Simulation summary

crystal & symmetry & system & theory & remark & result & experimental value \\
\hline
magnesium alanate & - & $\mathrm{Cd_{Al}}$ center in a sheet, sublattice concentration 1/8 & HSE & doubtful & ionisation energy 8.0 eV & - \\
vanadium pentoxide & Pmmn, orthorhombic & (010) facet, 11.6 Å slab & r²SCAN & - & ionisation energy 6.5 eV & - \\
NbWSe$_{4}$ & P$\bar{6}$m2, hexagonal & $\mathrm{Sb_{Se}}$ center (next to 3 Nb), sublattice concentration 1/16 & MACE-MPA-0 (machine-learned potential) & doubtful: it includes the strain energy of another functional's geometry & substitution energy E$_{sub}$ 1.5 eV & - \\
rutile MoO2 & P42/mnm & - & PET-OMat-S (machine-learned potential) & - & average volume per atom 12 A^3/atom & volume = 11.02 Å³/atom (diffraction) \\
HfZrTi$_{2}$N$_{4}$ & I4/mmm, tetragonal & - & WC & - & electronic DOS in a window of about ±0.4 eV centered on the Fermi energy 0.408 states/eV per atom & - \\
A15 Ti$_{3}$Ir & Pm$\bar{3}$n, cubic & neutral $\mathrm{V_{Ir}}$ center, 32-atom host supercell & r²SCAN & - & average outward movement of the atoms coordinating the defect site 0.069 Å; displacement d$_{max}$ of the most displaced host atom 0.082 Å & - \\
KNa$_{4}$Cl$_{5}$ & C2/m, monoclinic & $\mathrm{Li_{Na}}$ center (site 1 of 2), sublattice concentration 1/12 & SCAN & doubtful: it includes the strain energy of another functional's geometry & substitution energy E$_{sub}$ 0.2 eV & - \\
Ac$_{2}$O$_{2}$BrCl & P4mm, tetragonal & $\mathrm{I_{Cl}}$ center, sublattice concentration 1/4 & r²SCAN & - & lattice parameter along the a axis 4.289 Å; unit-cell parameter c 7.646 Å; doped-site bond distance d$_{avg}$, averaged over the 18 nearest neighbours 3.765 Å; relative change in volume per atom 3.757 % & - \\
Au2S3 & Fdd2 & (010) surface, 3.6 Å film & PBE+D3 & doubtful: it includes the strain energy of another functional's geometry & surface energy γ 0.8 J/m^2 & - \\
Ga$_{2}$AlAs$_{3}$ & Imm2, orthorhombic & (010) facet, 18.1 Å slab & SevenNet-l3i5 (machine-learned potential) & - & surface energy γ 0.5 J/m^2 & - \\
boron nitride & F$\bar{4}$3m, cubic & (110) facet, 11.5 Å slab & r²SCAN+rVV10 & - & ionisation energy 6.9 eV & - \\
Cd$_{2}$SeTe & R3m, rhombohedral & (11$\bar{2}$0) facet, 11.1 Å slab & GGA-PBE & - & EA 4.1 eV & - \\
RbNaTiF$_{6}$ & F$\bar{4}$3m, cubic & (110) facet, 9.0 Å slab & GGA-PBE & - & EA 4.1 eV & - \\
MgZn$_{2}$O$_{3}$ & Cmc2$_{1}$, orthorhombic & $\mathrm{Ni_{Zn}}$ center (site 2 of 2), sublattice concentration 1/8 & r²SCAN+rVV10 & - & net magnetic moment of the simulation cell (spin only) 2 μB; largest atomic spin magnetic moment 1.613 μB & - \\
zincblende aluminum phosphide & F$\bar{4}$3m, cubic & (110) facet, 11.6 Å slab & PBEsol+D3(BJ) & - & calculated bandgap energy 1.2 eV & bulk AlP (F-43m): band gap = 2.5 eV (4 K, excitonic edge of the indirect gap) \\
LaSH & P4/nmm, tetragonal & (100) facet, 4.1 Å slab & r²SCAN+SOC & - & EA 2.7 eV & - \\
AgCuIn$_{4}$ & I422, tetragonal & - & GGA-PBEsol & - & average volume per atom 20 A^3/atom & - \\
cubic ruthenium ditelluride & - & $\mathrm{Bi_{Ru}}$ center, sublattice concentration 1/8 & optB88-vdW & doubtful: it includes the strain energy of another functional's geometry & substitution energy E$_{sub}$ 2.2 eV & - \\
magnesium germanium nitride & R$\bar{3}$m, rhombohedral & (11$\bar{2}$0) facet, 7.4 Å slab & GGA-PBEsol & - & EA 4.0 eV & - \\
Ir2Pd & I4/mmm & In substituting for Ir, under -0.8% of biaxial strain in the (001) plane, 1 in 18 & GGA-PBEsol & - & electronic DOS in a window of about ±0.4 eV centered on the Fermi energy 1.135 states/eV per atom & - \\
B11 TiAg & - & (100) facet, 8.6 Å slab & GGA-PBEsol & - & mean nearest-neighbor separation 2.732 Å; film thickness t from the outermost nuclear positions 7.204 Å; minimum atomic pair distance r$_{min}$ 2.640 Å & - \\
Zn3Cd2S4Te & Imm2 & - & GGA-PBEsol & - & density 4.908 g cm⁻³; mean nearest-neighbor separation 2.408 Å; lattice parameter along the a axis 3.989 Å; lattice parameter b 4.027 Å; unit-cell parameter c 28.51 Å; mean Zn–neighbor distance (4 nearest neighbors) 2.392 Å & - \\
In$_{3}$AlAs$_{4}$ & Cm, monoclinic & (010) facet, 4.2 Å slab & revTPSS & doubtful: it includes the strain energy of another functional's geometry & surface energy γ 0.4 J/m^2 & - \\
InGa6AlN8 & Pm & neutral In interstitial, 32-atom cell, from the pure elements & GGA-PBEsol & - & formation energy 9.1 eV & - \\